First-principles data

Within PBEsol, Cu$_{2}$TlAlTe$_{4}$ [I-42m, No. 121] is found to have a formation energy of -0.18 eV per atom.
CuAl$_{3}$As$_{2}$Te$_{2}$ [P-4m2, No. 115] was studied in r2SCANh, where its computed band gap equals 1.68 eV.
Sr2CdPbTe4 [P2/m] was studied in PBEsol (remark: doubtful), where its static dielectric constant equals 28.0.
Within r2SCAN+rVV10, Ni$_{5}$PtB$_{6}$ [Cm, No. 8] is found to have a density of states within about 0.4 eV of the Fermi level of 0.272 states/eV per atom and an energy of mixing from PtB and NiB in the R-3m structure of -7.311 meV/atom.
Al$_{3}$P$_{2}$As [I-4m2, No. 119] (+1.5% biaxial strain in the (001) plane, other dimensions held) was studied in PBEsol, where its energy relative to the unstrained cell equals 5.203 meV/atom and its mean in-plane stress, positive in tension equals 2.590 GPa.
Within HSE06, PdPtH$_{6}$ [R-3, No. 148] is found to have a density of states within about 0.2 eV of the Fermi level of 0.108 states/eV per atom.
Nb$_{2}$FePtSn$_{2}$ [I-42d, No. 122] (+3% biaxial strain in the (100) plane) was studied in PET-OMat-S (machine-learned potential), where its energy relative to the unstrained cell equals 27.84 meV/atom and its mean in-plane stress, positive in tension equals 7.583 GPa.
ScZn2Al [P4/mmm] was studied in PBEsol, where its elastic Debye temperature equals 419.3 K.
Within PET-OMat-S (machine-learned potential), ZrTiAg [I4mm, No. 107] is found to have a bulk modulus of 100 GPa.
TaW$_{2}$C$_{2}$ [Immm, No. 71] was studied in SevenNet-l3i5 (machine-learned potential), where its formation energy equals -0.18 eV per atom.
AuZn$_{5}$ [P-62m, No. 189] (at 5 GPa) was studied in HSE06, where its volume equals 14.4 Å³ per atom.
Within PBEsol, Nb$_{3}$Cu$_{2}$ [I4/mmm, No. 139] is found to have an elastic constant C33 of 297.4 GPa, an elastic constant C44 of 58.91 GPa, a Poisson's ratio (Hill average) of 0.342, a longitudinal speed of sound in a polycrystal of 5.442 km/s, a transverse speed of sound in a polycrystal of 2.665 km/s and an elastic Debye temperature of 359.0 K.
TiO$_{2}$-II [Pbcn, No. 60] (-1.5% biaxial strain in the (001) plane) was studied in r2SCAN, where its longest distance from Ti to its first shell of neighbours equals 2.060 Å and its strain normal to the (001) plane equals 1.273 %.
Within PBEsol, Sc$_{2}$GeTe [R-3m, No. 166] is found to have a bulk modulus of 74 GPa.
Experiment gives Te (P3121) a highest zone-centre phonon of 144 cm⁻¹ (crystalline tellurium (helical chains), Raman spectroscopy). Within r2SCAN, Te [P3$_{1}$21, No. 152] (remark: without LO-TO splitting) is found to have a highest zone-center phonon frequency of 144 cm⁻¹.
Within HSE06, Pt$_{2}$AgAu [P2/m, No. 10] (+2% biaxial strain in the (001) plane, other dimensions held) is found to have a density of states within about 0.2 eV of the Fermi level of 0.359 states/eV per atom, a mean Fermi velocity of 8.113 10⁵ m/s, an energy relative to the unstrained cell of 17.29 meV/atom and a mean in-plane stress, positive in tension of 7.890 GPa.
Within r2SCAN, ordered Sr$_{0.5}$Ca$_{0.5}$CuSi [P4mm, No. 99] is found to have a resistivity from phonons at 300 K (in the basal plane) of 16.56 μΩ cm, a resistivity from phonons at 300 K (along c) of 140.6 μΩ cm, an electron-phonon coupling constant λ of 0.356 and an electrons' mean free path at 300 K of 7.427 nm.
RuNi [P3m1, No. 156] was studied in r2SCAN, where its resistivity at 300 K equals 21.3 μΩ cm.
Within PBEsol, K$_{2}$ThCu$_{2}$S$_{4}$ [C2/m, No. 12] (+0.5% biaxial strain in the (100) plane) (remark: without LO-TO splitting) is found to have a highest zone-center phonon frequency of 309 cm⁻¹.
Within PBEsol, Ca$_{3}$AgMg$_{2}$ [P4/mmm, No. 123] (on the lattice of Ca3AgIn2) is found to have a density of states within about 0.2 eV of the Fermi level of 0.813 states/eV per atom, a Drude plasma energy (mean over directions) of 5.061 eV, a Drude plasma energy (in the basal plane) of 5.122 eV, a Drude plasma energy (along c) of 4.936 eV, a resistivity times mean free path, ρλ (mean over directions) of 11.91 10⁻¹⁶ Ω m² and a resistivity times mean free path, ρλ (in the basal plane) of 11.76 10⁻¹⁶ Ω m².
Within HSE06, La$_{3}$Zn$_{2}$Ga [P4/mmm, No. 123] is found to have a formation energy of -0.43 eV per atom.
LuTaSe$_{4}$ [P2/c, No. 13] was studied in PBEsol, where its hole mass (harmonic mean over directions) equals 0.256 m_e, its shear modulus (Hill average) equals 18.40 GPa, its Young's modulus (Hill average) equals 50.68 GPa, its Poisson's ratio (Hill average) equals 0.377 and its longitudinal speed of sound in a polycrystal equals 3.443 km/s.
Within r2SCAN+D3(BJ), MgAl$_{2}$Se$_{4}$ [I-42m, No. 121] is found to have a hole mass (harmonic mean over directions) of 0.991 m_e and an energy relative to the P-42m structure of 0.03 meV/atom.
Within WC, BiTaO$_{4}$ [I4$_{1}$/a, No. 88] is found to have a lowest optical phonon at the zone centre (negative if imaginary) of 45.16 cm⁻¹.